crystal, symmetry, system, theory, remark, highest-frequency Γ mode without LO–TO splitting [cm⁻¹], measured
B2 AlCo, Pm-3m, -, DFT-PBE, without LO-TO splitting, 327, -
indium scandium aluminum nitride InScAl₄N₆, Cm, -, MACE-MPA-0 (machine-learned potential), without LO-TO splitting, 742, -
perovskite LaScO₃, -, uniaxially strained by +4.5% along [100], DFT-r2SCAN, without LO-TO splitting, 648, -
yttrium niobium oxide YNbO₄, P4̄2₁m, -, MACE-MPA-0 (machine-learned potential), without LO-TO splitting, 768, "YNbO4 (M fergusonite (monoclinic), C2/c): highest zone-centre phonon 832 cm⁻¹ (Raman-active modes only, Raman spectroscopy)"
GeSi3, Imm2, +1% biaxial strain in the (010) plane, DFT-PBEsol, without LO-TO splitting, 485, "Si0.75Ge0.25 (diamond-type random alloy, Fd-3m): highest zone-centre phonon 502 cm⁻¹ (film, 300 K, Raman scattering)"
HgMg2SeTe2, I-4m2, -, PBEsol+D3(BJ), without LO-TO splitting, 282, -
gallium aluminum arsenide Ga₂AlAs₃, Imm2, uniaxially strained by +2% along [010], GFN1-xTB (tight binding), without LO-TO splitting, 317, -
GeSb2Se2Te2, I-4m2, -, SevenNet-l3i5 (machine-learned potential), without LO-TO splitting, 149, -